formula  symmetry  case  method  remark  result  observed
W2MoCrN4  P-6  -  DFT-PBEsol  -  formation enthalpy -0.5 eV/atom  -
LuAgO2  P63/mmc  -  DFT-r2SCAN  -  C33 298.5 GPa; C44 6.99 GPa; Poisson's ratio (Voigt–Reuss–Hill average) 0.386  -
TiCo2Zn3  Cmmm  -  BEEF-vdW  -  N(E) within ~0.2 eV of E_F 0.773 states/eV per atom; spin polarization ratio near the Fermi energy -31.15 %; largest local spin magnetic moment μ_spin 0.882 μB  -
Mg2Zn3S2Te3  R3m  -  DFT-r2SCAN  -  average electron effective mass 0.23 m₀  -
NiTeO  P4/nmm  -  HSE12s  -  computed band gap 0.0 eV  -
Pb3In2O6  I4/mmm  -  DFT-PBEsol  -  volume per atom 16 Å3/atom  -
Mg3Hg2Se5  R3m  -  DFT-r2SCAN  -  formation enthalpy -1.0 eV/atom  -
MgCu2TiTe4  I-4  -  DFT (LDA)  -  computed direct band gap 0.954 eV  -
LaPd  Pnma  -  PET-OMat-S (machine-learned potential)  -  formation enthalpy -0.8 eV/atom  LaPd (Cmcm): formation enthalpy -150 kJ/mol (298 K, high temperature calorimetry)
Fe3Sn  P63/mmc  +1% (10-10) biaxial strain  DFT-HSE06  doubtful: the cells may differ in a second way, such as a distortion that only some of them made, so their differences needn't come from the stated change  volume per atom 15 Å3/atom  unstrained Fe3Sn (P63/mmc): volume 13.98 Å³/atom (diffraction)
LaYMn4Si4  Cmmm  -  DFT-r2SCAN  -  N(E) within ~0.2 eV of E_F 0.573 states/eV per atom; spin polarization ratio near the Fermi energy -35.31 %; largest local spin magnetic moment μ_spin 2.477 μB  -
Nb4VC3  P63/mmc  -  DFT-PBEsol  -  formation enthalpy -0.4 eV/atom  -
TaSiC2  P3m1  +1.6% biaxial strain in the (0001) plane  DFT-PBEsol  -  N(E) within ~0.4 eV of E_F 0.322 states/eV per atom; E_strain 7.560 meV per atom; mean in-plane stress σ_∥ (positive = tensile) 6.157 GPa  -
Cu2HgTiS4  I-42m  ε_[100] = +1.5%, uniaxial  PBE0  -  computed direct band gap 2.161 eV  -
BaScAuTe3  Cmcm  -  DFT-PBEsol  -  bulk modulus B_0 44 GPa  -
MnSnGe  I4mm  ferromagnetic alignment  DFT-PBEsol  -  lattice parameter a 3.279 Å; unit cell dimension c 9.513 Å; calculated density 7.995 g/cm³; ⟨d_NN⟩ 2.619 Å  -
Zr6SnPb  Pm-3  -  DFT-r2SCAN  -  N(E) within ~0.2 eV of E_F 1.350 states/eV per atom  -
MnFe7  Fm-3m  -  OFR2  doubtful: it includes the strain energy of another functional's geometry  formation enthalpy 0.2 eV/atom  -
LaPb  Pm-3m  -  r2SCAN+rVV10  -  volume per atom 32 Å3/atom  -
MgCdZn4O6  P3  -  DD-RSH-CAM  -  computed band gap 3.6 eV  -
SrFe2Se6  P-31m  under 1 GPa  vdW-DF2  doubtful: the cells may differ in a second way, such as a distortion that only some of them made, so their differences needn't come from the stated change  total magnetic moment per atom 0.4 Bohr magnetons per atom  -
calcite-type iron(III) borate  -  -  DFT-r2SCAN  -  volume per atom 9 Å3/atom  volume 8.95 Å³/atom (diffraction)
TiCoSi  Pnma  under 8 GPa  DFT-PBEsol  -  N(E) within ~0.4 eV of E_F 0.746 states/eV per atom  -
SrCaSe4  P4/nbm  -  TASK  -  computed direct band gap 2.278 eV  -
CaTiBr6  R-3  -  HLE17  -  strong-absorption edge at α = 10 × 10⁴ cm⁻¹ 1.625 eV; spectral reflectance at 589 nm 24.12 %; refractive index n (λ = 589 nm) 2.039; optical extinction coefficient at a wavelength of 589 nm 1.230; refractive index n (λ = 193 nm) 1.671; optical extinction coefficient at a wavelength of 193 nm 0.571  -
mercuric cyanamide  P21/c  -  rev-vdW-DF2  -  volume per atom 16 Å3/atom  volume 15.25 Å³/atom (diffraction)
RhNiAgIn3  Amm2  -  MACE-MPA-0 (machine-learned potential)  -  volume per atom 18 Å3/atom  -
Li7SbO6  R3  -  rVV10  doubtful  harmonic mean of the directional hole effective masses 4.396 m₀  -
Co2Ag3Ni3  Amm2  -  SCAN+rVV10  -  total magnetic moment per atom 0.7 Bohr magnetons per atom  -
dititanium carbide  P-3m1  -  WC  -  computed band gap 0.0 eV  -
CoPdSn2  P-3m1  -  vdW-DF  -  bulk modulus B_0 90 GPa  -
Hf5Zn3  P4/mmm  -3% biaxial strain in (001), no Poisson relaxation  DFT-r2SCAN  -  ⟨d_NN⟩ 2.817 Å; minimum first-shell distance around Zn 2.798 Å; d_max from Zn to its first coordination shell 3.132 Å  -